- cubic PtSnSe (P2₁3): HSE06 with spin-orbit coupling where it matters, averaged at 300 K, over all directions mean hole mass in HSE06 0.30 mₑ
- orthorhombic ScInTe₃ (Cmc2₁): rev-vdW-DF2 density 5.68 g/cm³, states at Fermi level 0.178 per eV per atom
- orthorhombic CdVO₃ (Pnma): r2SCAN volume 13.4 Å³ per atom [observed: volume = 13.39 Å³/atom (diffraction)]
- tetragonal Sc₂PdAl(110) surface (P4/mmm): r2SCAN surface energy 1.42 J/m²
- trigonal TiTaTe₄ (P-3m1): r2SCAN+rVV10 density 7.49 g/cm³, energy above competing phases 19 meV/atom, cohesive energy 4.49 eV/atom, states at Fermi level 0.60 per eV per atom
- monoclinic Sb₃AsTe₆ (P2₁/m): HSE06 computed least direct gap 0.56 eV, computed band gap with spin-orbit coupling 0.34 eV
- tetragonal Tl₂HgSnTe₄ (I-42m): r2SCAN+rVV10 density 7.90 g/cm³, energy above competing phases -17 meV/atom, cohesive energy 2.66 eV/atom
- Fe6Co (R-3m): r2SCAN elongation of the equilibrium shape 1.011, flatness of the equilibrium shape 1, share of the equilibrium shape on its main form of face 16 %, mean surface energy of the equilibrium shape 2.64 J/m², formation energy of a 5 nm particle 0.163 eV per atom, sphericity of the equilibrium shape 0.98
- monoclinic ordered LiGaTe₀.₅S₁.₅ (C2): derived from HSE06, and from the study of doping limits (r2SCAN+rVV10, against HSE06's band edges) span between the two doping limits 1.89 eV
- weberite-type Dy₃TaO₇ (C222₁): r2SCAN volume 13.3 Å³ per atom
- orthorhombic Ni₅ZrO₄(BO₃)₂ (Pnma): r2SCAN+U bulk modulus 177 GPa
- tetragonal Ag₁₆Mg₇InO₃₂ (I-4): r2SCAN computed band gap 0.00 eV
- triclinic Na₂Mg(SO₃)₂·2H₂O (P-1): r2SCAN+rVV10 volume 11.1 Å³ per atom
- A15 V₃Pd(321) surface: r2SCAN surface energy 2.54 J/m²
- orthorhombic Zr₃ZnN(010) surface (Cmcm), slab: large: r2SCAN adsorption energy of H by r2SCAN -0.79 eV
- monoclinic Ba₈W₁₆SiO₅₁(TeO₃)₇ (Cm): HSE06 computed band gap with spin-orbit coupling 3.96 eV
- cubic perovskite KPaO₃(100) surface: r2SCAN ionization potential 4.49 eV
- cubic Sm₂Zr₂O₇ (Fd-3m): HSE06 (remark: 4f levels left out) computed least direct gap 4.89 eV, computed band gap with spin-orbit coupling 4.84 eV
- rhombohedral BiSb₃Te₆ (R3m): r2SCAN+D4 bulk modulus 27 GPa [observed: Bi0.5Sb1.5Te3 (alloy, R-3m): bulk modulus = 43.7 GPa (initial sample before powdering, 4 mass% excess Te, ultrasonic)]
- CuMgInTe3 (Cm), (010) surface: r2SCAN+rVV10 semilocal electron affinity 4.05 eV, semilocal ionisation energy 4.90 eV
- triclinic Hf₇Ti₁₆IrO₄₈ (P1): r2SCAN (remark: the magnetic order is undecided) largest atomic moment 0.48 μB, magnetisation 0.01 T, lead of parallel spins over the best other order 0.0 meV per magnetic atom
- monoclinic La₂₄Al₇MoO₄₈ (Cm): PBEsol computed band gap 0.65 eV
- trigonal Ta₂NiS₄ (P-3m1): r2SCAN+rVV10 largest atomic moment 0.88 μB, magnetisation 0.00 T, size of the spin polarisation at Fermi level 0.00 %, lead of parallel spins over the best other order -8 meV per magnetic atom
- scheelite ZrGeO₄(112) surface: r2SCAN+rVV10 surface energy 1.70 J/m²